First-principles data

We ran DFT (r2SCAN) on ScFeSi (I4/mmm) and found that its formation enthalpy is -0.57 eV atom⁻¹.
When TiSnSe2 (R-3m) is calculated with DFT (r2SCAN), the formation enthalpy is -0.90 eV atom⁻¹.
When Th2Zn17-type Gd2Fe17 is calculated with DFT (r2SCAN), the formation enthalpy is 0.00 eV atom⁻¹. Experiment gives it a formation enthalpy of -43.7 kJ/mol, or -0.02384 eV/atom (298 K, solution calorimetry in molten Al).
We ran r²SCAN+rVV10 on Y5Te8 (C2/m) and found that its formation enthalpy is -1.54 eV atom⁻¹.